First-principles data

- InGaZnO$_4$ [#160], +1% (0001) biaxial strain: optPBE-vdW strain-induced change in total energy 1.727 meV/atom, mean in-plane stress (negative in compression) 2.393 GPa
- CuSeO$_3$ [#2], at 6 GPa: r2SCAN+D4 (remark: not the ground state) max. atomic spin moment m$_s$ 0.674 μ_B; vs observed: CuSeO3 (monoclinic, P21/c) at ambient pressure: ordered moment = 0.46 μB (for Cu, 1.5 K, neutron diffraction)